tetraindium triselenide [Pnnm] by MS2 => longitudinal speed of sound 3.05 km/s, transverse speed of sound 1.70 km/s, Debye temperature 185 K [expt.: longitudinal speed of sound = 3.15 km/s (polycrystal, ultrasonic measurement), transverse speed of sound = 1.81 km/s (polycrystal, ultrasonic measurement), Debye temperature = 198 K (from elastic constants, ultrasonic pulse-echo)]
YB6 [Pm-3m] by revTPSS => longitudinal speed of sound 8.73 km/s, transverse speed of sound 4.67 km/s, Debye temperature 659 K [expt.: Debye temperature = 706 K (CaB6-type cubic, single crystal, calorimetric, low-temperature specific heat)]
orthorhombic antimony selenide [Pnma] by vdW-DF-cx => longitudinal speed of sound 2.94 km/s, transverse speed of sound 1.62 km/s, Debye temperature 176 K [expt.: Debye temperature = 240 K (orthorhombic)]
cubic yttrium oxide by RPBE => longitudinal speed of sound 6.58 km/s, transverse speed of sound 3.54 km/s, Debye temperature 472 K [expt.: longitudinal speed of sound = 6.931 km/s (polycrystal, 99.7% dense, ultrasonic), transverse speed of sound = 3.712 km/s (polycrystal, 99.7% dense, ultrasonic), Debye temperature = 460 K (bixbyite)]
zinc telluride by vdW-DF3-opt2 => longitudinal speed of sound 3.71 km/s, transverse speed of sound 2.01 km/s, Debye temperature 216 K [expt.: longitudinal speed of sound = 3.8 km/s (298 K), Debye temperature = 223 K]
iridium by LAK => longitudinal speed of sound 5.36 km/s, transverse speed of sound 3.19 km/s, Debye temperature 429 K [expt.: longitudinal speed of sound = 5.416 km/s (cubic, 0 K), transverse speed of sound = 3050 m/s (fcc), Debye temperature = 420 K (low-temperature value)]
K4Si23 [Pm-3n] by optB88-vdW => longitudinal speed of sound 7.58 km/s, transverse speed of sound 4.58 km/s, Debye temperature 551 K [expt.: Debye temperature = 577 K (type-I clathrate)]
alpha-lanthanum sulfide by r2SCAN+rVV10 => longitudinal speed of sound 5.03 km/s, transverse speed of sound 2.72 km/s, Debye temperature 308 K [expt.: Debye temperature = 317 K (α)]
NaCl-type rubidium iodide by optB86b-vdW => longitudinal speed of sound 2.32 km/s, transverse speed of sound 1.25 km/s, Debye temperature 103 K [expt.: longitudinal speed of sound = 2.245 km/s (298 K), transverse speed of sound = 1.16 km/s (B1, polycrystal), Debye temperature = 106 K (NaCl type, calorimetric)]
1T-HfTe2 [P-3m1] by vdW-DF3-opt2 => longitudinal speed of sound 2.71 km/s, transverse speed of sound 1.66 km/s, Debye temperature 173 K
YAG garnet by vdW-DF2 => longitudinal speed of sound 8.33 km/s, transverse speed of sound 4.88 km/s, Debye temperature 714 K [expt.: longitudinal speed of sound = 8.6 km/s (garnet, single crystal), transverse speed of sound = 5.03 km/s (garnet, single crystal), Debye temperature = 754 K (cubic, single crystal)]
rock-salt rubidium fluoride by revPBE => longitudinal speed of sound 3.17 km/s, transverse speed of sound 1.82 km/s, Debye temperature 204 K [expt.: longitudinal speed of sound = 3.416 km/s (rock salt, 295 K, Hill average of single-crystal constants, ultrasonic pulse), transverse speed of sound = 1.828 km/s (rock salt, 295 K, Hill average of single-crystal constants, ultrasonic pulse), Debye temperature = 228 K]
L10 FePt [P4/mmm] by optB88-vdW => longitudinal speed of sound 4.68 km/s, transverse speed of sound 2.47 km/s, Debye temperature 338 K [expt.: FePt (L1_0, P4/mmm): Debye temperature = 340 K (correlated Debye model)]
fluorite-type lutetium dihydride [Fm-3m] by vdW-DF-cx => longitudinal speed of sound 4.32 km/s, transverse speed of sound 2.53 km/s, Debye temperature 382 K [expt.: Debye temperature = 361 K]
YCo3B2 [P6/mmm] by GGA-PBE => longitudinal speed of sound 7.16 km/s, transverse speed of sound 4.13 km/s, Debye temperature 615 K [expt.: Debye temperature = 573 K (calorimetric, specific heat)]
Nb2CAs MAX phase [P63/mmc] by r2SCAN+rVV10 => longitudinal speed of sound 7.08 km/s, transverse speed of sound 4.09 km/s, Debye temperature 554 K [expt.: Debye temperature = 520 K (211 MAX phase, calorimetric)]
RuIn3 [P42/mnm] by RPBE => longitudinal speed of sound 4.18 km/s, transverse speed of sound 2.41 km/s, Debye temperature 276 K [expt.: Debye temperature = 258 K (single crystal, calorimetric, specific heat)]
lanthanum oxysulfate [C2/c] by BEEF-vdW => longitudinal speed of sound 5.19 km/s, transverse speed of sound 2.62 km/s, Debye temperature 358 K [expt.: Debye temperature = 360 K (powder, calorimetric, common value for Y, La and Eu compounds, +/-50 K, heat-pulse calorimetry)]
cyclohexasulfur (sulfur) by vdW-DF3-opt2 => longitudinal speed of sound 3.53 km/s, transverse speed of sound 2.13 km/s, Debye temperature 241 K [expt.: S (Fddd): Debye temperature = 180 K (calorimetric, from specific heat between 1/2 and 3/4 of the Debye temperature)]
c-boron phosphide by BLYP => longitudinal speed of sound 11.2 km/s, transverse speed of sound 7.46 km/s, Debye temperature 1054 K [expt.: Debye temperature = 985 K]
wurtzite InN [P63mc] by MS2 => longitudinal speed of sound 5.46 km/s, transverse speed of sound 2.75 km/s, Debye temperature 367 K [expt.: Debye temperature = 660 K (calorimetric, fit over narrow temperature range, heat capacity Debye fit)]
cubic zinc sulfide by BLYP => longitudinal speed of sound 5.23 km/s, transverse speed of sound 2.93 km/s, Debye temperature 347 K [expt.: longitudinal speed of sound = 5.51 km/s (β), transverse speed of sound = 2.56 km/s (sphalerite, mean value for mineral), Debye temperature = 315 K (zincblende)]
cubic perovskite potassium tantalate by r2SCAN+D4 => longitudinal speed of sound 7.48 km/s, transverse speed of sound 4.41 km/s, Debye temperature 619 K [expt.: Debye temperature = 594 K (cubic perovskite, from elastic constants)]
AlB2-type magnesium diboride [P6/mmm] by r2SCAN+D4 => longitudinal speed of sound 11.1 km/s, transverse speed of sound 6.99 km/s, Debye temperature 1055 K [expt.: Debye temperature = 1050 K (fitted between 20 and 50 K, from the heat capacity's T³ term, on a powder)]
yttrium gallium garnet (Y3Ga5O12) by vdW-DF-cx => longitudinal speed of sound 6.96 km/s, transverse speed of sound 3.81 km/s, Debye temperature 559 K [expt.: Debye temperature = 585 K (garnet, from elastic constants)]
LuNi2B2C [I4/mmm] by r²SCAN => longitudinal speed of sound 6.04 km/s, Debye temperature 469 K [expt.: Debye temperature = 360 K (calorimetric, specific heat)]
lead fluoride [Fm-3m] by revPBE+D3 => longitudinal speed of sound 3.52 km/s, transverse speed of sound 1.71 km/s, Debye temperature 217 K [expt.: longitudinal speed of sound = 3.407 km/s (fluorite, single crystal, 298 K, Hill average of single-crystal constants, resonance), transverse speed of sound = 1.72 km/s (fluorite, polycrystal), Debye temperature = 218 K (β)]
titanium silicon carbide MAX phase by PBE+D3 => longitudinal speed of sound 9.31 km/s, transverse speed of sound 5.74 km/s, Debye temperature 830 K [expt.: longitudinal speed of sound = 9.19 km/s (at room temperature, by resonant ultrasound spectroscopy, on a polycrystal), transverse speed of sound = 5.67 km/s (polycrystal, resonant ultrasound spectroscopy), Debye temperature = 700 K]
C16 Zr2Ni by r²SCAN => longitudinal speed of sound 4.48 km/s, transverse speed of sound 1.55 km/s, Debye temperature 189 K [expt.: longitudinal speed of sound = 4.3 km/s (tetragonal CuAl2-type, 300 K, ultrasonic sound velocity), transverse speed of sound = 1.801 km/s (tetragonal CuAl2-type, 300 K, ultrasonic sound velocity), Debye temperature = 216 K (CuAl2 type)]
AlB2-type manganese diboride [P6/mmm] by optB88-vdW => longitudinal speed of sound 8.89 km/s, transverse speed of sound 5.33 km/s, Debye temperature 875 K [expt.: Debye temperature = 632 K (calorimetric, low-temperature specific heat)]
YNiC2 [Amm2] by PBE+D3 => longitudinal speed of sound 7.13 km/s, transverse speed of sound 4.17 km/s, Debye temperature 597 K [expt.: YNiC2 (Cm): Debye temperature = 582 K (calorimetric, relaxation calorimetry)]
Co2Al5 [P63/mmc] by r2SCAN+rVV10 => longitudinal speed of sound 7.76 km/s, transverse speed of sound 4.64 km/s, Debye temperature 642 K [expt.: Debye temperature = 601 K (single crystal, calorimetric, relaxation calorimetry)]